B3LYP predicts that Sr4Te3 in R-3m, No. 166 has a V/N of 42.8 Å^3/atom. DFT-r2SCAN gives Ag2ZnPbSe4 in I-4, No. 82 (remark: without LO-TO splitting) a highest Γ-point phonon frequency of 199 cm-1. DFT-r2SCAN gives HfPt2O6 in P-31m, No. 162 (remark: doubtful) an average electron effective mass of 0.79 mₑ. DFT-PBEsol gives Ca3Hf2ZrSb6 in Cm, No. 8 a vL (polycrystal) of 3.774 km s⁻¹, a transverse sound velocity vt of the polycrystalline aggregate of 1.978 km s⁻¹ and an elastic Debye temperature θD of 218.5 K. EAM (force field) gives PtAgCu in I4mm, No. 107 (remark: doubtful: it relaxed to a cell whose proportions differ from the given one's by over 8%) a modulus of rigidity (Hill average) of 51.59 GPa, a Hill Young's modulus EH of 139.0 GPa, a single-crystal elastic constant C11 of 256.5 GPa, a single-crystal elastic constant C12 of 94.45 GPa, a single-crystal elastic constant C13 of 125.2 GPa and a single-crystal elastic constant C33 of 174.7 GPa. DFT-r2SCAN gives Au2CrO2 in P-3m1, No. 164 (+1% biaxial strain in the (0001) plane, other dimensions held) a lowest Γ-point phonon frequency excluding acoustic modes (imaginary reported as negative) of 16.78 cm-1. MACE-MPA-0 (machine-learned potential) gives SnB2TiO6 in R-3, No. 148 a modulus of rigidity (Hill average) of 44.40 GPa, a Hill Young's modulus EH of 117.8 GPa, a single-crystal elastic constant C11 of 254.1 GPa, a single-crystal elastic constant C12 of 90.72 GPa, a single-crystal elastic constant C13 of 78.00 GPa and a single-crystal elastic constant C33 of 112.8 GPa. DFT-PBEsol gives Cu2HgPbSSe3 in Cm, No. 8 a DOS within ~0.2 eV of EF of 0.296 states/eV per atom, a modulus of rigidity (Hill average) of 17.79 GPa, a Hill Young's modulus EH of 48.63 GPa, a Hill-averaged Poisson ratio of 0.367, a vL (polycrystal) of 3.497 km s⁻¹ and a transverse sound velocity vt of the polycrystalline aggregate of 1.601 km s⁻¹. PET-OMat-S (machine-learned potential) gives Ga3AlP3N in R3m, No. 160 a bulk modulus B0 of 87 GPa. MACE-MPA-0 (machine-learned potential) predicts that Zr2CN4 in P-3m1, No. 164 has a formation energy from the elements of -1.07 eV atom⁻¹. DFT-HSE06 predicts that Ta2Mo3 in I4/mmm has a theoretical energy gap of 0.00 eV. In the lab, Ti3InN (Pm-3m) shows a density of 6.15 g/cm³ (cubic, X-ray density) and a = 4.19 Å (powder). DFT-PBEsol gives antiperovskite Ti3InN a ρ of 6.331 g/cm^3, a mean nearest-neighbour distance of 2.247 Å, a lattice parameter a of 4.150 Å and an average nearest-neighbor distance at the 12-coordinate In site of 2.934 Å. vdW-DF-C09 predicts that PtZn2 in P-3m1, No. 164 (on the lattice of PtAu2) (remark: without LO-TO splitting) has a highest Γ-point phonon frequency of 155 cm-1. PBEsol+D3(BJ) predicts that La2Cd4Zn2GaSn in C222, No. 21 has a DOS within ~0.2 eV of EF of 0.393 states/eV per atom. DFT-HSE06 predicts that MoSi2-type Ti2Pd (remark: without LO-TO splitting) has a highest Γ-point phonon frequency of 327 cm-1. WC gives Cs2TaOI4Br in I4mm, No. 107 (remark: doubtful) a directional harmonic mean hole mass ⟨1/mh*⟩⁻¹ of 0.627 mₑ.